Simulation summary

1. Sr2MgPt3Ga4 intermetallic [P-4m2, tetragonal]: DFT (r2SCAN) plasma energy 4.59 eV, rms electron group velocity at E_F 5.53 ×10⁵ m/s, product of electrical resistivity ρ and carrier mean free path λ 13.3 ×10⁻¹⁶ Ω m², minimum unscreened plasma frequency 3.17 eV, maximum Drude plasma frequency 5.16 eV, ρλ product along the best axis 10.5 ×10⁻¹⁶ Ω m²
2. Hf4Ru5Ga intermetallic [P4/mmm, tetragonal]: DFT (r2SCAN) reflectance dip wavelength 460 nm, R at the reflectance dip 47 %
3. barium molybdenum oxide (Ba2Mo3O10) [C2/m, monoclinic]: r2SCAN+U energy separation to the next valence band of the same spin 0.66 eV
4. Ca2InN [R-3m]: DFT (r2SCAN) ε″ (interband, 3 eV) 2.9, ε″ (interband, 5 eV) 3.5
5. Ca11ZnSb9 [Iba2]: r2SCAN+rVV10 number of electrons in occupied 3d states per Zn atom 10, centre of gravity of the occupied Zn 3d states with respect to the Fermi energy -7.02 eV, number of electrons in occupied 5s states per Sb atom 1.8, centre of gravity of the occupied Sb 5s states with respect to the Fermi energy -8.60 eV, number of electrons in occupied 5p states per Sb atom 4.7, centre of gravity of the occupied Sb 5p states with respect to the Fermi energy -1.67 eV
6. Ag8InGa4 intermetallic [C2/m, monoclinic]: DFT (r2SCAN) volume-specific absorption cross-section σ_abs/V of a small sphere in H₂O (400–700 nm) 13 μm²/μm³, volume-specific absorption cross-section σ_abs/V of a small sphere in H₂O (700–1350 nm) 2.0 μm²/μm³
7. RbCaCuCl4 [P21/m]: r2SCAN+rVV10 formation energy relative to the convex hull 38 meV/atom, atomisation energy per atom 3.81 eV per atom, D_calc 3.10 g/cc
8. magnesium chromium tantalum nitride (Mg2CrTaN4) [P2/m, monoclinic]: DFT (r2SCAN) electron effective mass m_n* (density of states) 1.3 mₑ, N_C (300 K) 3.9e+19 per cm³, gap to the next-higher conduction band in the same spin channel 0.49 eV, effective hole mass 1.4 mₑ, valence-band density-of-states effective mass 1.6 mₑ, N_v at 300 K 5.1e+19 per cm³
9. Ti2NiPd intermetallic [Pmm2, orthorhombic]: DFT (r2SCAN) unsigned quadrupole coupling constant (QCC) of Pd 19.6 MHz, highest ν_NQR(Pd) 5.66 MHz
10. TaNb2Tc3 intermetallic [P4/mmm, tetragonal]: DFT (r2SCAN) color coordinate L* 83, redness (a*) 2, CIELAB b* 5, CIELAB chroma 5
11. Ba3CdNb2O9 (barium cadmium niobate) [P-3m1, trigonal]: DFT (r2SCAN) formation energy relative to the convex hull 0.0 meV/atom, atomisation energy per atom 6.01 eV per atom, D_calc 6.49 g/cc
12. LaNi2Al9 intermetallic [I4_1/amd, tetragonal]: DFT (r2SCAN) number of electrons in occupied 3p states per Al atom 2.2, centre of gravity of the occupied Al 3p states with respect to the Fermi energy -4.30 eV
13. Li2VSiO5 (lithium vanadyl silicate) [P4/nmm, tetragonal]: r2SCAN+U critical temperature for antiferromagnetic order 1.9 K, T_MF 3.1 K, Weiss constant θ -2.4 K, bandwidth of the spin-wave dispersion 1.7 meV, maximum spin wave speed c_max 1.2 km/s [measured: Néel temperature 2.8 K (roughly, by heat capacity, on a polycrystal), Curie-Weiss temperature -8.2 K (give or take 1, from the magnetic susceptibility)]
14. Th6C3N2H [C2/m]: DFT (r2SCAN) number of electrons in occupied 2p states per N atom 3.9, centre of gravity of the occupied N 2p states with respect to the Fermi energy -3.40 eV, number of electrons in occupied 1s states per H atom 1.2, centre of gravity of the occupied H 1s states with respect to the Fermi energy -5.30 eV
15. cesium rubidium iron selenide (CsRbFe2Se4) [C2, monoclinic]: hybrid DFT (HSE06) calculated band gap 2.08 eV
16. Sr5(BO3)3F [Pnma, orthorhombic]: r2SCAN shifted to the HSE06 gap real part of the refractive index for E ∥ a at 589 nm 1.68, refractive index n along [010] at λ = 589 nm 1.68, refractive index along the c axis at 589 nm 1.69